HoNd3O6 (R-3, no. 148) by r2SCAN (remark: 4f levels left out) -> theoretical bandgap 4.51 eV
TlRbSiS3 (C2/m, no. 12) by HSE06 -> theoretical bandgap 3.37 eV
Ba8Zr3Sb4O24 (P-3m1) by HSE06 -> theoretical bandgap 3.91 eV
GaInS3 (Cmc21, no. 36) by HSE06 -> theoretical bandgap 2.62 eV [expt.: GaInS3 (P61): band gap 2.73 eV (imaging spectroscopic ellipsometry)]
KLaSiC4N8 (P21212, no. 18) by HSE06 -> theoretical bandgap 5.29 eV
SnCu2BaS4 (P3121, no. 152) by DD-r2SCANH with spin-orbit coupling -> theoretical bandgap 1.62 eV [expt.: band gap 1.96 eV (powder)]
BaZn2O3 (Immm) by r2SCAN+rVV10 -> theoretical bandgap 2.10 eV
GaCd2CuSe4 (I-42m, no. 121) by r2SCAN -> theoretical bandgap 0.54 eV
SrB4O7 (Pmn21, no. 31) by HSE06 -> theoretical bandgap 9.18 eV [expt.: optical gap 10.33 eV (orthorhombic Pmn21, optical absorption edge)]
GaCd2CuS4 (Cm, no. 8) by r2SCAN -> theoretical bandgap 0.28 eV
Mg2SiSe4 (Pnma, no. 62) by G0W0 with spin-orbit coupling -> theoretical bandgap 3.84 eV
Bi3SbSe3 (P21/m, no. 11) by HSE06 (remark: without spin-orbit coupling) -> theoretical bandgap 0.69 eV
Cu2ZnGeTe4 (I-42m) by HSE06 -> theoretical bandgap 0.38 eV
Zn2Cs3F7 (I4/mmm, no. 139) by HSE06 -> theoretical bandgap 6.67 eV
TiV3N4 (Pm-3m) by r2SCAN -> theoretical bandgap 0.00 eV
Sr4PdBi8 (Pmm2) by r2SCAN+rVV10 -> theoretical bandgap 0.00 eV